We ran DFT (PBEsol) on β-AgLi in Pm3̄m and found that its DOS within ~0.2 eV of EF is 0.296 states/eV per atom, its Fermi velocity averaged over the Fermi surface is 10.14 10⁵ m/s, its intraband plasma frequency ωp (isotropic average) is 7.721 eV and its direction-averaged resistivity scaling figure of merit (ρ0λ) is 9.318 10⁻¹⁶ Ω m².

When LuB₂ in P6/mmm (with the lattice vectors of MgB₂) is calculated with DFT (PBE), the DOS within ~0.2 eV of EF is 0.279 states/eV per atom and the Fermi velocity averaged over the Fermi surface is 7.073 10⁵ m/s.

We ran DFT (PBEsol) on NiAs-type SnCu in P63/mmc (+1.2% biaxial strain in the (0001) plane) and found that its DOS within ~0.2 eV of EF is 0.315 states/eV per atom, its Fermi velocity averaged over the Fermi surface is 11.31 10⁵ m/s, its intraband plasma frequency ωp (isotropic average) is 8.181 eV, its ab-plane unscreened plasma frequency is 8.505 eV, its Drude plasma energy ħω_p along the c axis is 7.489 eV and its direction-averaged resistivity scaling figure of merit (ρ0λ) is 9.017 10⁻¹⁶ Ω m².

When InTi₂C in P6₃/mmc (+2% isotropic strain within the (0001) plane) is calculated with r2SCAN meta-GGA, the DOS within ~0.2 eV of EF is 0.298 states/eV per atom, the E_strained − E_unstrained is 12.59 meV/atom and the mean in-plane stress σ∥ (positive = tensile) is 6.478 GPa.

When In₂BP₂As in I4̄m2 is calculated with DFT (PBEsol) (remark: doubtful), the DOS within ~0.2 eV of EF is 0.075 states/eV per atom.

When 4H-Ag in P63/mmc (-1.5% biaxial strain in the (0001) plane) is calculated with DFT (PBEsol), the DOS within ~0.2 eV of EF is 0.269 states/eV per atom, the Fermi velocity averaged over the Fermi surface is 13.79 10⁵ m/s, the intraband plasma frequency ωp (isotropic average) is 9.128 eV, the ab-plane unscreened plasma frequency is 9.163 eV, the Drude plasma energy ħω_p along the c axis is 9.058 eV and the direction-averaged resistivity scaling figure of merit (ρ0λ) is 8.266 10⁻¹⁶ Ω m². Experimentally, unstrained Ag (Fm-3m) has a plasma energy of 9.2 eV (optical constants), a plasma energy of 9.2 eV (Drude fit with constant interband permittivity) and a plasma energy of 9.2 eV (Drude plasma energy).

We ran PW91 on LaRu2Ge2 in I4/mmm and found that its DOS within ~0.2 eV of EF is 0.473 states/eV per atom.

We ran rSCAN on CaF2-type Ga₂Pt and found that its DOS within ~0.2 eV of EF is 0.356 states/eV per atom and its Fermi velocity averaged over the Fermi surface is 11.32 10⁵ m/s.

When Li3Ga2 in R-3m is calculated with RPBE, the DOS within ~0.2 eV of EF is 0.181 states/eV per atom, the intraband plasma frequency ωp (isotropic average) is 5.746 eV, the ab-plane unscreened plasma frequency is 5.961 eV, the Drude plasma energy ħω_p along the c axis is 5.290 eV, the direction-averaged resistivity scaling figure of merit (ρ0λ) is 15.20 10⁻¹⁶ Ω m² and the resistivity–mean free path product in the basal plane is 14.08 10⁻¹⁶ Ω m².

We ran r2SCAN meta-GGA on AlCuTi₂ in P3m1 and found that its DOS within ~0.2 eV of EF is 0.527 states/eV per atom, its Fermi velocity averaged over the Fermi surface is 2.910 10⁵ m/s, its intraband plasma frequency ωp (isotropic average) is 2.907 eV, its ab-plane unscreened plasma frequency is 3.397 eV, its Drude plasma energy ħω_p along the c axis is 1.506 eV and its direction-averaged resistivity scaling figure of merit (ρ0λ) is 18.25 10⁻¹⁶ Ω m².

We ran RPBE on delta-SnAu in P6₃/mmc ((112̄0) in-plane biaxial strain of +3%, no out-of-plane cell relaxation) and found that its DOS within ~0.2 eV of EF is 0.334 states/eV per atom and its Fermi velocity averaged over the Fermi surface is 11.32 10⁵ m/s.

When rock-salt YSe is calculated with DFT (PBE), the DOS within ~0.2 eV of EF is 0.502 states/eV per atom and the Fermi velocity averaged over the Fermi surface is 8.419 10⁵ m/s.

We ran DFT (PBEsol) on BP in P-6m2 and found that its DOS within ~0.2 eV of EF is 0.305 states/eV per atom, its Fermi velocity averaged over the Fermi surface is 14.26 10⁵ m/s and its energy difference ΔE with respect to the zincblende phase is 1225 meV/atom.

We ran DFT (PBEsol) on AlB2-type YB₂ in P6/mmm and found that its DOS within ~0.2 eV of EF is 0.331 states/eV per atom, its Fermi velocity averaged over the Fermi surface is 5.991 10⁵ m/s, its intraband plasma frequency ωp (isotropic average) is 5.284 eV, its ab-plane unscreened plasma frequency is 5.499 eV, its Drude plasma energy ħω_p along the c axis is 4.825 eV and its direction-averaged resistivity scaling figure of merit (ρ0λ) is 11.18 10⁻¹⁶ Ω m².

We ran DFT (PBEsol) on Pt2Si in I4/mmm (+0.75% uniaxial strain along [100]) and found that its DOS within ~0.2 eV of EF is 0.253 states/eV per atom, its Fermi velocity averaged over the Fermi surface is 10.33 10⁵ m/s, its intraband plasma frequency ωp (isotropic average) is 7.238 eV, its direction-averaged resistivity scaling figure of merit (ρ0λ) is 10.73 10⁻¹⁶ Ω m², its E_strained − E_unstrained is 0.488 meV/atom and its uniaxial stress (+ tensile, − compressive) is 1.318 GPa.

When C15 W₂Hf (under uniaxial strain of +1% in the [111] direction) is calculated with optB88-vdW, the DOS within ~0.2 eV of EF is 0.432 states/eV per atom.

We ran DFT (PBEsol) on hcp Re (+2.4% isotropic strain within the (0001) plane) and found that its DOS within ~0.2 eV of EF is 0.921 states/eV per atom, its Fermi velocity averaged over the Fermi surface is 4.488 10⁵ m/s, its intraband plasma frequency ωp (isotropic average) is 7.210 eV, its ab-plane unscreened plasma frequency is 6.645 eV, its Drude plasma energy ħω_p along the c axis is 8.223 eV and its direction-averaged resistivity scaling figure of merit (ρ0λ) is 5.935 10⁻¹⁶ Ω m².

We ran r2SCAN meta-GGA on WTiN₂ in P6̄m2 (with the lattice vectors of HfWN₂) and found that its DOS within ~0.2 eV of EF is 0.090 states/eV per atom.

We ran DFT (PBE) on AlCo₂Ta in P4/mmm and found that its DOS within ~0.2 eV of EF is 0.727 states/eV per atom and its Fermi velocity averaged over the Fermi surface is 3.611 10⁵ m/s.

When TaHfC₂ in P4/nmm is calculated with DFT (PBEsol), the DOS within ~0.2 eV of EF is 0.261 states/eV per atom, the polycrystalline shear modulus in the Voigt-Reuss-Hill approximation is 220.1 GPa, the E_VRH is 528.9 GPa, the stiffness matrix element C11 is 566.4 GPa, the stiffness matrix element C12 is 203.7 GPa and the stiffness matrix element C13 is 109.9 GPa. As measured, TaHfC2 (alloy, Fm-3m) has a Young's modulus of 559.3 GPa.

When fcc Ir in Fm3̄m is calculated with DFT (PBEsol), the DOS within ~0.2 eV of EF is 0.895 states/eV per atom, the Fermi velocity averaged over the Fermi surface is 8.023 10⁵ m/s, the intraband plasma frequency ωp (isotropic average) is 10.74 eV and the direction-averaged resistivity scaling figure of merit (ρ0λ) is 3.673 10⁻¹⁶ Ω m². In the lab, Ir (Fm-3m) shows a product of resistivity and mean free path of 3.8 10⁻¹⁶ Ω m² (film, 295 K, by Fuchs' model, Fuchs-Sondheimer fit of resistivity against thickness).

We ran r2SCAN meta-GGA on fcc Ca in Fm3̄m and found that its DOS within ~0.2 eV of EF is 1.175 states/eV per atom, its Fermi velocity averaged over the Fermi surface is 4.595 10⁵ m/s, its intraband plasma frequency ωp (isotropic average) is 4.635 eV and its direction-averaged resistivity scaling figure of merit (ρ0λ) is 12.71 10⁻¹⁶ Ω m².

When rhombohedral Sb (at 0.5 GPa) is calculated with PBEsol+D3 (remark: doubtful), the DOS within ~0.2 eV of EF is 0.088 states/eV per atom.

When CdSeO₃ in R3̄c is calculated with r2SCAN meta-GGA, the DOS within ~0.2 eV of EF is 0.705 states/eV per atom.